Simulation summary

1. beta-LiAl: r2SCAN E_form -0.19 eV/atom [experiment: formation enthalpy -48.1 kJ/mol (298 K)]
2. wurtzite CdSe: HSEsol computed direct gap E_g^dir 1.48 eV [experiment: band gap 1.74 eV (α, 298 K)]
3. LiClO4 (Pnma, No. 62): r2SCANh cell length a 8.633 Å, b 6.763 Å, unit-cell edge length c 4.813 Å [experiment: a = 8.645, b = 6.851, c = 4.825 Å (173 K, diffraction, on the paper's own axes)]
4. B2 RuGa (Pm-3m, No. 221): PBE0 E_form -0.46 eV/atom [experiment: formation enthalpy -70.8 kJ/mol (powder, high-temperature direct synthesis calorimetry)]
5. paraelectric SbSI, r2SCAN+rVV10 optimized structure: LC-ωPBE computed electronic band gap 6.48 eV [experiment: optical gap 1.95 eV (paraelectric, 300 K, optical absorption edge)]
6. kagome Fe3Sn2 (R-3m, No. 166): r2SCAN+D3 magnetic moment 1.43 μ_B/atom [experiment: net moment 1.18 μB/atom (roughly, at 5 K)]
7. Heusler Ni2TiIn: MS2 E_form -0.33 eV/atom [experiment: formation enthalpy -114 kJ/mol (298 K, direct reaction calorimetry)]
8. NaMnF3 (Pnma, No. 62): HSE06+D3 polycrystalline shear modulus G 29.5 GPa, E_iso 77.3 GPa, ν_iso 0.310, elastic stiffness c11 128 GPa, elastic stiffness c12 44.4 GPa, elastic stiffness c13 55.8 GPa
9. NdPO4 (P21/c, No. 14): r2SCANh E_form -3.30 eV/atom [experiment: formation enthalpy -1965 kJ/mol, or -3.394 eV/atom (monazite, powder, 298.15 K, high temperature drop solution calorimetry)]
10. witherite (BaCO3) (Pnma): PBE volume 15.8 Å3/atom [experiment: volume 15.19 Å³/atom (diffraction)]
11. Pb4(BO3)2(SO4) (P21/c, No. 14): HSE06 volume 15.1 Å3/atom [experiment: volume 14.55 Å³/atom (294 K, diffraction)]
12. C15 YbAl2: MS2 cell length a 7.788 Å [experiment: a = 7.88 Å (MgCu2 type (C15))]
13. hexagonal Pd2Ge: r2SCAN cell length a 6.671 Å, unit-cell edge length c 3.514 Å [experiment: a = 6.712, c = 3.408 Å (Fe2P type)]
14. LuNiC2 (Amm2, No. 38): HSE06+D3 characteristic Debye temperature Θ 532 K [experiment: LuNiC2 (monoclinic CDW superstructure, Cm): Debye temperature 500 K (single crystal, calorimetric, low temperature specific heat)]
15. wadeite-type K2Si4O9: MACE-MPA-0 (a learned potential that was trained on PBE), at its own relaxed structure and not DFT's volume 12.4 Å3/atom [experiment: volume 12.00 Å³/atom (diffraction)]
16. C15 HfZn2 (Fd-3m, No. 227): B3LYP m_spin(Hf) 0.57 μB